* La3YN [Pm-3m, no. 221]: PBEsol Drude plasma energy (mean over directions) 4.261 eV, resistivity times mean free path, ρλ (mean over directions) 11.87 10⁻¹⁶ Ω m², Poisson's ratio (Hill average) 0.263, longitudinal speed of sound in a polycrystal 3.943 km/s, transverse speed of sound in a polycrystal 2.236 km/s, elastic Debye temperature 246.3 K
* B11 TiAg [P4/nmm], -1.5% biaxial strain in the (001) plane: PBEsol density of states within about 0.2 eV of the Fermi level 0.529 states/eV per atom, Drude plasma energy (mean over directions) 4.375 eV, Drude plasma energy (in the basal plane) 4.721 eV, Drude plasma energy (along c) 3.584 eV, resistivity times mean free path, ρλ (mean over directions) 16.17 10⁻¹⁶ Ω m², resistivity times mean free path, ρλ (in the basal plane) 15.85 10⁻¹⁶ Ω m²
* SnSi3 [P-4m2, no. 115], -2.4% strain applied along the [100] axis: GFN1-xTB (tight binding) volume 23.9 Å³/atom
* thiogallate-type CdAl2S4: HSEsol calculated band gap 3.99 eV [measured: band gap 4.2 eV (tetragonal, approximate)]
* Sn2Co [I4/mcm, no. 140]: PBEsol resistivity at 300 K 13.4 μΩ cm
* Sr2CuO3 [Immm, no. 71], lattice fixed to that of Sr2PdO3: r2SCAN calculated band gap 0.00 eV [measured: unstrained Sr2CuO3 (single-chain cuprate, Immm): band gap 1.5 eV]
* Li2CuSb [F-43m, no. 216]: PET-OMat-S (machine-learned potential) shear modulus (Hill average) 28.49 GPa, Young's modulus (Hill average) 72.53 GPa, elastic constant C11 68.30 GPa, elastic constant C12 45.73 GPa, elastic constant C44 51.97 GPa, Poisson's ratio (Hill average) 0.273
* GeSi3 [P3m1, no. 156], +0.8% biaxial strain parallel to (0001): PBEsol volume 21.0 Å³/atom
* γ-TiAl [P4/mmm, no. 123], under 8 GPa pressure: LDA density of states within about 0.2 eV of the Fermi level 0.873 states/eV per atom, mean Fermi velocity 3.797 10⁵ m/s
* B2 RuGa [Pm-3m]: PBE elastic Debye temperature 414.8 K
* AuAg2In [P-6m2, no. 187]: PBEsol volume 18.2 Å³/atom
* Zr2HfCN2 [I4/mmm, no. 139], lattice fixed to that of Ti2HfCN2: PBEsol density of states within about 0.2 eV of the Fermi level 0.234 states/eV per atom